Computed values

Hf2Co4AgAu (I4/mmm)
functional: MS-B86bl
formation energy: -0.2 eV per atom

LaCaPTe (R3m)
functional: DFT (r2SCAN)
formation energy: -1.8 eV per atom

scandium yttrium nitride ScY4N5 (I4/m)
functional: hybrid DFT (HSE06)
formation energy: -1.8 eV per atom

Zn4SeS3Br4 (P1)
functional: DFT (r2SCAN)
formation energy: -0.8 eV per atom

cesium potassium silver arsenide CsKAgAs (Ama2)
functional: DFT (r2SCAN)
formation energy: -0.5 eV per atom

intermetallic LaPdPb (P6_3mc)
functional: PET-OMAD-S (machine-learned potential)
formation energy: -0.8 eV per atom

intermetallic Rh3Zn (P4/mmm)
functional: DFT-PBEsol
formation energy: -0.1 eV per atom

LiSr2O2Br (R-3m)
functional: DFT (r2SCAN)
formation energy: -2.5 eV per atom

titanium molybdenum vanadium silicide TiMo2VSi4 (Pmm2)
functional: optPBE-vdW
remark: doubtful: it includes the strain energy of another functional's geometry
formation energy: -0.2 eV per atom

magnesium palladium phosphide MgPd5P (P4/mmm)
functional: DFT-PBEsol
formation energy: -0.6 eV per atom

Sc3Pb (P63/mmc)
functional: DFT-PBEsol
formation energy: -0.3 eV per atom

intermetallic Sc3AuIn2 (P4/mmm)
functional: hybrid DFT (HSE06)
remark: doubtful: it relaxed to a cell whose proportions differ from the given one's by over 8%
formation energy: -0.6 eV per atom

intermetallic Ti2MoZn3 (P4/mmm)
functional: AM05
remark: doubtful: it includes the strain energy of another functional's geometry
formation energy: -0.1 eV per atom

CsCl-type TlLi
functional: PET-OMAD-S (machine-learned potential)
formation energy: -0.3 eV per atom
lab value: formation enthalpy = -53.55 kJ/mol (293 K, quoted from Kubaschewski)

PbCdAu2S2Se2 (Fmm2)
functional: r²SCAN+D3(BJ)
remark: doubtful: it includes the strain energy of another functional's geometry
formation energy: -0.2 eV per atom

BeZn3Te4 (I-42m)
functional: SG4
formation energy: -0.3 eV per atom